First-principles data

CeCu2Zn3 (P6/mmm) by r2SCAN meta-GGA → colour CIELAB (L*) 83, colour CIELAB (a*) -2, colour CIELAB (b*) 17, colour CIELAB (C*) 17
monoclinic La3Rh2Si4 (C2/m) by r2SCAN meta-GGA → calculated band gap 0.00 eV
orthorhombic iron monouranate (Pca2_1) by r²SCAN+U → calculated least direct gap 0.86 eV, calculated band gap with spin-orbit coupling 0.63 eV
CsCr(CO3)2 (R-3) by r²SCAN+U → net magnetic moment 0.30 μB per atom
hexagonal LuFe6Ge6 (P6/mmm) by r2SCAN meta-GGA → largest spin moment within a sphere 2.54 μB, best other order less best altermagnet -290 meV per magnetic atom [expt.: ordered moment = 1.45 μB (powder, for Fe, 295 K, neutron diffraction)]
tetragonal BaAg2Ge2 (I4/mmm) by r2SCAN meta-GGA → mean Bader basin volume (Ba) 25.8 Å³, mean Bader basin volume (Ag) 21.7 Å³, mean Bader basin volume (Ge) 22.9 Å³
tetragonal FrLaNb2O7 (P4/mmm) by r2SCAN meta-GGA → electron density of states mass 1.4 m_e, effective density of conduction states at 300 K 4e+19 per cm³, distance to the next conduction band 0.04 eV, hole mass 3.1 m_e, hole density of states mass 5.9 m_e, effective density of valence states at 300 K 3.6e+20 per cm³
orthorhombic BaSrCuGeSi2 (Fmmm) by r2SCAN meta-GGA → quadrupole coupling size (Sr) 13.8 MHz, highest NQR line (Sr) 2.27 MHz, field gradient Vzz (Cu) 6.11 ×10²¹ V/m², field gradient's asymmetry (Cu) 0.23, quadrupole coupling size (Cu) 32.5 MHz, highest NQR line (Cu) 16.4 MHz
hexagonal PrPdCd (P-62m) by r2SCAN meta-GGA → width of hyperbolic range 0.00 eV, mean interband ε2 from 800 to 2500 nm 39
CaPtO3 (P6322) by r2SCAN meta-GGA → r2SCAN gap without the coupling 2.40 eV
V6IrGa (Pm-3) by r2SCAN meta-GGA → elastic constant (C11) 388 GPa, elastic constant (C12) 134 GPa, elastic constant (C44) 87.1 GPa
tetragonal LaRu2Ge2B (P4/mmm) by r2SCAN meta-GGA → formation energy -0.60 eV per atom
trigonal Ba3LaNb2O9 (P-3m1) by r2SCAN meta-GGA → plasma frequency 2.34 eV, rms Fermi velocity 3.48 ×10⁵ m/s, resistivity times mean free path 32.1 ×10⁻¹⁶ Ω m², lowest plasma frequency 2.13 eV, highest plasma frequency 2.44 eV, resistivity times mean free path along best axis 30.3 ×10⁻¹⁶ Ω m²
tetragonal Zr2Zn (I4/mmm) by r2SCAN meta-GGA → mean Bader charge (Zn) -1.21 e
tetragonal FeNi2Pt (P4/mmm) by r2SCAN meta-GGA → permittivity at 633 nm (ε1) -9.5, permittivity at 633 nm (ε2) 34
trigonal K3Sb2Cl9 (P-3m1), antimony-121 Mössbauer spectra by r²SCAN+rVV10 → isomer shift against InSb (Sb) -9.64 mm/s, quadrupole coupling (Sb) 2.09 mm/s, field gradient Vzz (Sb) -4.76 ×10²¹ V/m², field gradient's asymmetry (Sb) 0.00
orthorhombic SiH4Se (Amm2) by r²SCAN+rVV10 → electrons per atom (filled shells, Si 3p) 2.3, electrons per atom (filled shells, H 1s) 1.0, band centre from the valence band top (filled shells, H 1s) -4.54 eV, electrons per atom (filled shells, Se 4p) 4.5, band centre from the valence band top (filled shells, Se 4p) -1.96 eV
KNa2ThF8 (I-4m2) by r2SCAN meta-GGA → states at the Fermi level per eV per atom of its element (Th 6d) 0.005, states at the Fermi level per eV per atom of its element (Th 5f) 0.014, states at the Fermi level per eV per atom of its element (F 2p) 0.91
orthorhombic Mg5NbIr6 (Immm) by r2SCAN meta-GGA → interband ε2 (3 eV) 16, interband ε2 (5 eV) 8.6
K2ZrBr4Cl2 (C2/m) by HSE06 hybrid DFT → calculated least direct gap 3.87 eV, calculated band gap with spin-orbit coupling 3.83 eV
WMoTe2Se2 (P3m1) by r²SCAN+rVV10 → electron mass (in the ab plane) 0.47 m_e
monoclinic sulphuric acid (C2/c) by r²SCAN+rVV10 → elastic constant (C44) 14.1 GPa, elastic constant (C55) 8.9 GPa, elastic constant (C66) 20.4 GPa, elastic constant (C15) 3.2 GPa, elastic constant (C25) -3.1 GPa, elastic constant (C35) -2.5 GPa
C9H24CoNP2S (P-1) by r²SCAN+rVV10 shifted to the HSE06 gap → refractive index at long wavelengths 1.76, electronic permittivity 3.10, refractive index at 589 nm 1.80, birefringence at long wavelengths 0.134, birefringence at 589 nm 0.152, Abbe number 30
ScCo4Cu (F-43m) by r2SCAN meta-GGA → mean Bader basin volume (Sc) 10.1 Å³, mean Bader basin volume (Co) 13.0 Å³, mean Bader basin volume (Cu) 13.8 Å³